Simulation summary

Crystal	Symmetry	Case	expt.	Functional	Remark	Result
Pb₂OF₂	No. 137	-	-	r²SCAN	-	magnetic moment per atom 0.00 μB/atom
Laves phase CsBi₂	-	-	-	r²SCAN	-	magnetic moment per atom 0.00 μB/atom
BaLaMgRuO₆	No. 216	gap: HSE06, wavelength: 390, period: 100, width: 30, height: 150	-	r2SCAN with the gap of HSE06, with independent particles	-	Re(ñ) of the film at 390 nm 2.55; Im(ñ) of the film at 390 nm 0.60
Ba2LaO3	Immm	(010) surface	-	r²SCAN	-	workfunction 2.51 eV
ThMg16Al12	I-43m	-	-	r²SCAN	-	formation energy from the elements -0.06 eV/atom
LaPdCuSi2	I-4m2	-	-	r²SCAN	-	incompressibility 121 GPa
BiInO4	Cmmm	-	-	HSE	-	calculated E_gap 0.94 eV
MgInF₅	No. 15	(010)-oriented surface	-	r²SCAN	-	surface energy 0.48 J/m^2
SrMg₂Au₄	No. 139	-	-	r²SCAN	-	formation energy from the elements -0.67 eV/atom
Ba₅Rh₆O₁₈	No. 204	-	-	r2SCAN, for the best-conducting or the mean polarisation	above a zero of ε1 at 1.11 eV that is too damped to count	first plasmon energy Ep (best-conducting or mean polarisation) 19.13 eV
LaCu2Ga2	I4/mmm	-	-	r²SCAN	-	crystal density 7.31 g/cc; ΔE vs. competing phases 14 meV atom⁻¹; cohesive energy Ec 3.96 eV/atom; Fermi-level density of states 0.55 per eV per atom
In₄SeS₃	No. 31	-	-	r2SCAN+rVV10	-	average volume per atom 30.2 A^3/atom
OsGe	P213	(110) surface	-	r²SCAN	-	workfunction 5.14 eV
TlNbO₄	No. 15	(010)-oriented surface	-	r²SCAN	-	surface energy 0.35 J/m^2
barium disulfide	No. 15	-	-	HSE	-	calculated Eg^dir 2.63 eV
Cr2SiO4	Fddd	(111) surface	-	r²SCAN	-	ionisation energy 3.98 eV
Cs₂NaCrCl₆	No. 225	-	-	HSE	-	formation energy from the elements -1.87 eV/atom
hexagonal gallium nitride	-	-	highest zone-centre phonon = 692 cm⁻¹ (300 K, inelastic x-ray scattering)	r2SCAN+rVV10	without LO-TO splitting	highest Γ-point phonon frequency 701 1/cm
HgZnSeS	No. 160	-	-	strained cells' stresses (r2SCAN)	-	longitudinal elastic constant supplied to AMSET 89 GPa
Ti₂GaSb₃	No. 115	-	-	r²SCAN	-	formation energy from the elements -0.42 eV/atom
CuZn2GaS4	I-4	-	CuZn2GaS4 (I-42m): volume = 19.03 Å³/atom (299 K, diffraction)	r²SCAN	-	average volume per atom 19.1 A^3/atom
Ni2Mn3O8	C2/m	temperature: 300	-	Boltzmann equation in PET-OMat, on a structure that the potential relaxed and DFT didn't	without scattering by spins	mean lattice thermal conductivity κL at room temperature (BTE, machine learning potential) 21.47 W/(m K); κph at room temperature along the most thermally conductive direction, from the BTE using a machine learning potential (MLP) 25.99 W/(m K); lattice thermal conductivity along the least conductive direction at room temperature (BTE, machine-learned potential) 13.44 W/(m K); ratio of largest to smallest principal lattice thermal conductivity at room temperature from the phonon Boltzmann equation with a machine-learnt potential 1.93; isotopically pure mean κL at room temperature (MLIP, BTE) 21.74 W/(m K); κL along a at room temperature (MLIP, BTE) 13.50 W/(m K)
Bi2Sc4O9	P1	-	-	r2SCANh	-	calculated Eg^dir 3.76 eV; calculated Eg (with SOC) 3.40 eV; crystal density 5.70 g/cc; ΔE vs. competing phases 126 meV atom⁻¹
Ga2S3	Imm2	-	-	a thermal average over PBEsol's bands (fitted to HSE06's)	-	HSE06 conductivity effective mass of electrons 0.276 m0